{"formula": "Ru2SiGe3", "sg": "P3m1", "case": "on the lattice of Sn2SiGe3", "xc": "HSEsol+SOC", "calculated band gap [eV]": 0.0}
{"formula": "delafossite ScCuO2", "sg": "R-3m", "case": "+1.5% biaxial strain in the (11-20) plane", "xc": "DFT-HSE06", "calculated band gap [eV]": 3.6, "measured": "unstrained ScCuO2 (3-layer polytype, R-3m): optical gap 3.88 eV (powder, UV-vis absorption spectra)"}
{"formula": "Sn3C5", "sg": "P-43m", "xc": "MS1", "calculated band gap [eV]": 0.0}
{"formula": "Ag2MgSnCl6", "sg": "R3", "xc": "PBE0", "calculated band gap [eV]": 5.0}
{"formula": "Na3Ag2AuF6", "sg": "C2/m", "xc": "DFT-PBEsol", "calculated band gap [eV]": 2.0}
{"formula": "SrSiAs2", "sg": "I-42d", "xc": "mBEEF", "calculated band gap [eV]": 1.5}
{"formula": "In2Ga3AlP6", "sg": "Pmm2", "xc": "HISS", "calculated band gap [eV]": 2.4}
{"formula": "Sr2ScRuO6", "sg": "Fm-3m", "case": "on the lattice of Ba2ScRuO6", "xc": "HSEsol", "calculated band gap [eV]": 1.8}
{"formula": "Ni4TeS3", "sg": "Pm", "case": "+1.5% uniaxial strain along [100], other dimensions held", "xc": "TM", "calculated band gap [eV]": 0.0}
{"formula": "CdSiN2", "sg": "I-42d", "case": "at 6 GPa", "xc": "M06-HF", "calculated band gap [eV]": 9.7}
{"formula": "Al7P3As2Sb2", "sg": "R3m", "case": "on the lattice of Ga7P3As2Sb2", "xc": "DFT-HSE06", "calculated band gap [eV]": 0.8}
{"formula": "Mg2InBi", "sg": "P4/mmm", "xc": "DFT (LDA)", "calculated band gap [eV]": 0.0}
{"formula": "yttrium(III) selenide (Y2Se3)", "sg": "C2/m", "xc": "DFT-HSE06", "calculated band gap [eV]": 2.1}
{"formula": "MoTi2SiC4", "sg": "P3m1", "xc": "TM", "calculated band gap [eV]": 0.0}
{"formula": "Al3PAsSb", "sg": "C222", "case": "on the lattice of Ga3PAsSb", "xc": "DFT-PBEsol", "calculated band gap [eV]": 0.8}
{"formula": "ordered Ge0.5Si0.5C", "sg": "P-4m2", "case": "-1.2% biaxial strain in the (001) plane", "xc": "DFT-r2SCAN", "calculated band gap [eV]": 1.7}
{"formula": "smithsonite (ZnCO3)", "sg": "R-3c", "xc": "DFT-r2SCAN", "calculated band gap [eV]": 4.4}
{"formula": "Ta3Ru2In3", "sg": "P-62m", "xc": "r2SCAN+D3(BJ)+SOC", "calculated band gap [eV]": 0.0}
{"formula": "Lu5YO9", "sg": "P31m", "case": "on the lattice of La5YO9", "xc": "OFR2", "calculated band gap [eV]": 3.1}
{"formula": "TiSn2Se6", "sg": "C2/m", "case": "-1.2% uniaxial strain along [010]", "xc": "r2SCAN+D3(BJ)", "remark": "doubtful: the gap is so narrow that the bands may be crossed or inverted", "calculated band gap [eV]": 0.1}
{"formula": "zircon (ZrSiO4)", "case": "+2% biaxial strain in the (110) plane, other dimensions held", "xc": "DFT-PBEsol", "calculated band gap [eV]": 4.5, "measured": "unstrained ZrSiO4 (I41/amd): band gap 7.1 eV (estimate from synchrotron-excited luminescence spectra)"}
{"formula": "LaZrN2I", "sg": "P21/m", "case": "at 2 GPa", "xc": "r2SCANh", "calculated band gap [eV]": 2.8}
{"formula": "BaAsF", "sg": "Cmcm", "case": "-1% biaxial strain in the (001) plane", "xc": "DFT-HSE06", "calculated band gap [eV]": 0.0}
{"formula": "rhombohedral barium titanate", "xc": "HISS", "calculated band gap [eV]": 4.7, "measured": "BaTiO3 (tetragonal, P4mm): band gap 3.2 eV (approximate)"}